Simulation summary

[HSEsol] TlBaAsO4 (Pnma, No. 62): volume = 16.9 Å³/atom
[r2SCAN+U+rVV10] MnBrCl (Pmn21, No. 31): volume = 24.3 Å³/atom
[PBE] Mg2ZnNiO4 (P4/mmm, No. 123): volume = 9.6 Å³/atom
[r2SCAN+U] KTiO2 (R-3m): volume = 12.9 Å³/atom
[r2SCAN] MgAg2Zn (Fm-3m): volume = 16.6 Å³/atom [measured: volume = 16.78 Å³/atom (diffraction)]
[PBE] Ca2(BH4)3H (Pm): volume = 9.7 Å³/atom
[r2SCAN] lithium iodide (P63/mmc, No. 194): volume = 27.1 Å³/atom [measured: LiI (Fm-3m): volume = 27.00 Å³/atom (diffraction)]
[PBE] CoNi2Be5 (P4/mmm, No. 123): volume = 8.6 Å³/atom
[r2SCAN] Ba2Fe3O6Te (I4/mmm, No. 139): volume = 21.1 Å³/atom
[r2SCAN] Ni2Mo5Se13 (P-6m2, No. 187): volume = 21.0 Å³/atom
[PBE] lanthanum fluoride (Fm-3m, No. 225): volume = 12.6 Å³/atom [measured: LaF3 (P-3c1): volume = 13.74 Å³/atom (diffraction)]
[r2SCAN+rVV10] hexagonal Sb2Te (P-3m1, No. 164): volume = 31.8 Å³/atom
[PBE] Sr7Se2Cl10 (C2/m, No. 12): volume = 32.7 Å³/atom
[LDA] Mg3Zr2N3 (I4/mmm, No. 139): volume = 13.5 Å³/atom
[r2SCAN] Mn4FeCo7Si4 (Amm2, No. 38): volume = 10.8 Å³/atom
[PBE] hafnium disulfide (P-3m1, No. 164): volume = 26.4 Å³/atom
[r2SCAN+rVV10] cobalt(II) chloride (Cm, No. 8): volume = 20.7 Å³/atom [measured: CoCl2 (R-3m): volume = 21.09 Å³/atom (diffraction)]
[r2SCAN+U] K4MgCr2F11 (P42/mmc, No. 131): volume = 14.8 Å³/atom
[r2SCAN] cubic Laves phase NbBe2: volume = 11.6 Å³/atom
[r2SCAN] Pr2(O2)3 (R-3c, No. 167): volume = 13.4 Å³/atom
[r2SCAN] lithium zirconium chloride (P-31m, No. 162): volume = 21.8 Å³/atom
[r2SCAN+U] Cs7Fe2F11 (Cmmm, No. 65): volume = 22.0 Å³/atom
[r2SCAN+rVV10] NaAgHgCl5 (Cc): volume = 25.2 Å³/atom
[r2SCAN] LiScGe (P-62m, No. 189): volume = 17.4 Å³/atom
[r2SCAN+U] BeCoF4 (I-4, No. 82): volume = 16.4 Å³/atom
[r2SCAN+U+rVV10] manganese oxyhydroxide (Cc, No. 9): volume = 9.2 Å³/atom [measured: MnO(OH) (Pnma): volume = 8.72 Å³/atom (diffraction)]
[PBE] dolomite-type barium titanium borate: volume = 12.4 Å³/atom [measured: volume = 11.92 Å³/atom (diffraction)]
[r2SCAN+U] MgVO3 (Cc): volume = 9.9 Å³/atom [measured: MgVO3 (Cmmm): volume = 13.88 Å³/atom (diffraction)]
[PBE] ScCo2Sn (Fm-3m, No. 225): volume = 15.0 Å³/atom [measured: volume = 14.81 Å³/atom (diffraction)]
[r2SCAN+U] Ba2NdFeO5 (Ima2, No. 46): volume = 16.1 Å³/atom
[r2SCAN] Sr3CoO5 (I4/mcm): volume = 14.6 Å³/atom
[PBE] Ta4WGe3B (P-31m, No. 162): volume = 15.2 Å³/atom